Computed values

BEEF-vdW gives L21 Ni2NbAl a volume of 13.6 Å³/atom.
BLYP gives Sr5Nb4O15 in P-3c1, #165 a theoretical least direct gap of 2.96 eV. As measured, Sr5Nb4O15 (P-3c1) has a band gap of 4.04 eV (powder, diffuse reflectance onset).